First-principles data

CaCdFeAlO5 in P2_12_12_1, #19 | r²SCAN | cell volume per atom: 11.8 Å³ per atom
Au8RuSb7F48 in P-1 | r2SCAN+rVV10 | cell volume per atom: 14.8 Å³ per atom
Ba2SrVO4N in P2_1/c, #14 | r²SCAN | cell volume per atom: 16.6 Å³ per atom
Ga3CrO6 in I-4m2 | r2SCAN+U | cell volume per atom: 10.5 Å³ per atom
BaI2 (barium iodide) in Fm-3m, #225 | HSE06 | cell volume per atom: 47.9 Å³ per atom; vs experiment: BaI2 (Pnma): volume 42.18 Å³/atom (diffraction)
LiSr7Cu16O24 in Pmm2 | r2SCAN+U | cell volume per atom: 13.1 Å³ per atom
Rb3CuZn2Mo4O16 in I-42d, #122 | r²SCAN | cell volume per atom: 16.2 Å³ per atom
HgF2 (mercuric fluoride) in P6_3mc, #186 | r2SCAN+rVV10 | cell volume per atom: 13.9 Å³ per atom; vs experiment: HgF2 (Fm-3m): volume 14.17 Å³/atom (diffraction)
Li3PaS4 in P2/c, #13 | r²SCAN | cell volume per atom: 19.4 Å³ per atom
C14 YMg2 | r²SCAN | cell volume per atom: 26.0 Å³ per atom; vs experiment: volume 25.65 Å³/atom (diffraction)
Sr3Nb2O8 in R-3m, #166 | r²SCAN | cell volume per atom: 15.7 Å³ per atom
K3W2Si2N8 in P-4, #81 | r²SCAN | cell volume per atom: 17.5 Å³ per atom